{"formula": "HfTiO4", "sg": "P-1", "xc": "r²SCAN", "shear modulus [GPa]": 75, "Young's modulus [GPa]": 199}
{"formula": "MnSnGeO6", "sg": "P-31c", "xc": "r2SCAN+U", "free path beyond which half of the heat is carried at 300 K by the Boltzmann equation in r2SCAN+U [nm]": 131.7, "share of the heat-carrying phonons' scattering that is by four-phonon collisions at 300 K by the Boltzmann equation in r2SCAN+U [%]": 2.0}
{"formula": "HfIrAs (hafnium iridium arsenide)", "sg": "Pnma", "case": "(110) facet", "xc": "r2SCAN+rVV10", "surface energy [J/m²]": 1.8}
{"formula": "Tl4BaS7", "sg": "Pmn21", "xc": "r2SCAN+rVV10", "bulk modulus [GPa]": 28}
{"formula": "ZnSn2TeO8", "sg": "C2/m", "xc": "SCAN", "net magnetic moment [μB per atom]": 0.0}
{"formula": "YMgAu2", "sg": "Fm-3m", "xc": "r²SCAN", "density [g/cm³]": 10.27, "energy above competing phases [meV/atom]": 9, "cohesive energy [eV/atom]": 3.98, "states at Fermi level [per eV per atom]": 0.47}
{"formula": "tetragonal thallium(I) fluoride", "sg": "P4/nmm", "xc": "rev-vdW-DF2", "net magnetic moment [μB per atom]": 0.0}
{"formula": "Cu2CdSiTeSe3", "sg": "Cm", "xc": "r²SCAN", "lattice thermal conductivity in its best direction at 300 K by the Boltzmann equation in r2SCAN [W/(m K)]": 3.44}
{"formula": "CaHfV2O8 (calcium hafnium vanadium oxide)", "sg": "I-4", "xc": "r²SCAN", "bulk modulus [GPa]": 151}
{"formula": "zinc fluorosilicate (ZnSiF6)", "sg": "R-3", "case": "temperature: 300", "xc": "r²SCAN", "lattice thermal conductivity in its best direction at 300 K by the Boltzmann equation in r2SCAN [W/(m K)]": 6.12, "mean lattice thermal conductivity with one isotope of each element at 300 K by the Boltzmann equation in r2SCAN [W/(m K)]": 5.10, "share of the heat-carrying phonons' scattering that is by four-phonon collisions at 300 K by the Boltzmann equation in r2SCAN [%]": 12.2, "free path beyond which half of the heat is carried at 300 K by the Boltzmann equation in r2SCAN [nm]": 22.4, "lattice thermal conductivity along a at 300 K by the Boltzmann equation in r2SCAN [W/(m K)]": 4.55, "lattice thermal conductivity along b at 300 K by the Boltzmann equation in r2SCAN [W/(m K)]": 4.55}
{"formula": "Ni11V2O16 (nickel vanadium oxide)", "sg": "Cm", "xc": "r2SCAN+U", "formation energy [eV per atom]": -1.5}
{"formula": "intermetallic Ga4Sn", "sg": "R-3m", "xc": "r2SCAN+rVV10", "net magnetic moment [μB per atom]": 0.0}
{"formula": "BaCu2O2 (barium copper oxide)", "sg": "I41/amd", "expt.": "volume 16.48 Å³/atom (diffraction)", "xc": "r2SCAN+U", "volume [Å³ per atom]": 16}
{"formula": "scandium aluminate (ScAlO3)", "sg": "Pbcn", "expt.": "ScAlO3 (perovskite, Pnma): density 4.28 g/cm³", "xc": "r²SCAN", "density [g/cm³]": 3.29, "energy above competing phases [meV/atom]": 48, "cohesive energy [eV/atom]": 6.76}
{"formula": "CsYZnTe3 (cesium yttrium zinc telluride)", "sg": "Cmcm", "case": "(010) facet", "xc": "r²SCAN", "ionization potential [eV]": 2.9}
{"formula": "TiVN2 (titanium vanadium nitride)", "sg": "R-3m", "xc": "r²SCAN", "shear modulus [GPa]": 193, "Young's modulus [GPa]": 468}
{"formula": "CuPtO2 (copper platinum oxide)", "sg": "Pmmm", "xc": "r2SCAN+U", "shear modulus [GPa]": 25, "Young's modulus [GPa]": 72}
{"formula": "Au4Be3", "sg": "Im-3m", "xc": "GGA-PBEsol", "shear modulus [GPa]": 41, "Young's modulus [GPa]": 113}
{"formula": "PdPtSe2 (palladium platinum selenide)", "sg": "P42/m", "xc": "r²SCAN", "density [g/cm³]": 9.57, "energy above competing phases [meV/atom]": 9, "cohesive energy [eV/atom]": 4.09}
{"formula": "Bi2SnS4 (bismuth tin sulfide)", "sg": "Pnma", "xc": "r²SCAN", "formation energy [eV per atom]": -0.4}
{"formula": "Sc2S3", "sg": "C2/m", "expt.": "Sc2S3 (Fddd): formation enthalpy -2.4284 eV/atom (298 K)", "xc": "r²SCAN", "formation energy [eV per atom]": -2.2}
{"formula": "ThSnNSeI", "sg": "Pmmn", "case": "temperature: 600, bands: hse06, carriers: holes, doping: 19", "xc": "strained cells' levels (r2SCAN, without spin-orbit coupling)", "holes' deformation potential [eV]": 2.7}
{"formula": "Mg4Zr15O34 (magnesium zirconium oxide)", "sg": "P-1", "case": "(10-2) facet", "xc": "r²SCAN", "surface energy [J/m²]": 1.2}
{"formula": "intermetallic ZrRuRhAl", "sg": "P63mc", "xc": "r²SCAN", "shear modulus [GPa]": 44, "Young's modulus [GPa]": 123}